r²SCAN run on cubic Ca3SbP (Pm-3m) finished: volume per atom = 31.0 A^3/atom
r²SCAN run on cubic LiMgAl2 (Fm-3m) finished: volume per atom = 17.8 A^3/atom
r2SCAN+rVV10 run on rhombohedral ordered Ba0.2Sr0.8O (R-3m) finished: volume per atom = 17.7 A^3/atom
r²SCAN run on orthorhombic yttrium oxytungstate (Y2WO6) (P212121) finished: volume per atom = 13.0 A^3/atom [measured: volume 13.01 Å³/atom (diffraction)]
PBEsol run on V3Cr2Ga (P-3m1) finished: volume per atom = 12.4 A^3/atom
r2SCAN+U run on rhombohedral Li4Mn3O8 (R-3m) finished: volume per atom = 9.2 A^3/atom
r2SCAN+rVV10 run on HoICl2 (C2/m) finished: volume per atom = 33.7 A^3/atom
r2SCAN+rVV10 run on Mg5SeS4 (I4/mmm) finished: volume per atom = 18.1 A^3/atom
r²SCAN run on hexagonal Sc3Ga (P63/mmc) finished: volume per atom = 21.1 A^3/atom
SCAN run on rhombohedral scandium(III) oxide (Sc2O3) (R-3c) finished: volume per atom = 11.6 A^3/atom [measured: Sc2O3 (Ia-3): volume 11.96 Å³/atom (diffraction)]
r²SCAN run on tetragonal ordered Ga0.5Al0.5Sb (P-4m2) finished: volume per atom = 29.2 A^3/atom
r²SCAN run on fcc elemental gallium, without spin polarization finished: volume per atom = 17.9 A^3/atom [measured: Ga (Cmcm): volume 18.68 Å³/atom (257 K, diffraction)]
r²SCAN run on wolframite-type scandium orthotantalate finished: volume per atom = 11.7 A^3/atom
HSE06 run on AgCuGa2Se4 (I-42m) finished: volume per atom = 23.6 A^3/atom
r²SCAN run on černýite (copper cadmium tin sulphide) finished: volume per atom = 21.1 A^3/atom
r²SCAN run on cubic SrNiH3 (Pm-3m) finished: volume per atom = 9.8 A^3/atom
r2SCAN+rVV10 run on pyrophyllite dehydroxylate (Al2Si4O11) finished: volume per atom = 12.8 A^3/atom [measured: volume 13.02 Å³/atom (diffraction)]
r²SCAN run on hexagonal CaCu5 (P6/mmm) finished: volume per atom = 14.7 A^3/atom
r²SCAN run on Fe13Ge3 (Pm-3m) finished: volume per atom = 12.0 A^3/atom
r²SCAN run on cubic IrSbTe (P213) finished: volume per atom = 22.3 A^3/atom
r2SCAN+rVV10 run on CuGaSnSe4 (I-4) finished: volume per atom = 24.5 A^3/atom
r2SCAN+rVV10 run on rhombohedral LaPd5Sb (R-3) finished: volume per atom = 18.4 A^3/atom
r2SCAN+rVV10 run on La3SnSi (Cmmm) finished: volume per atom = 30.8 A^3/atom
r²SCAN run on monoclinic AgMgGaSe3 (Cc) finished: volume per atom = 25.5 A^3/atom
r²SCAN run on tetragonal Sc4NiAg3 (P4/mmm) finished: volume per atom = 18.8 A^3/atom
r²SCAN run on orthorhombic Gd3TcO7 (Amm2) finished: volume per atom = 13.3 A^3/atom
r²SCAN run on CaRh2Ge2 (I4/mmm) finished: volume per atom = 17.9 A^3/atom
r²SCAN run on cubic ZrRhAs (F-43m) finished: volume per atom = 18.7 A^3/atom
r²SCAN run on cubic Fe2Al3Si (Fd-3m) finished: volume per atom = 12.9 A^3/atom
HSE06 run on gamma-iron(II) orthosilicate (Fd-3m) finished: volume per atom = 10.0 A^3/atom [measured: volume 9.98 Å³/atom (293 K, diffraction)]
r2SCAN+rVV10 run on tetragonal Rb2CaF4 (I4/mmm) finished: volume per atom = 19.2 A^3/atom
r²SCAN run on Y3Cu (Pnma) finished: volume per atom = 27.6 A^3/atom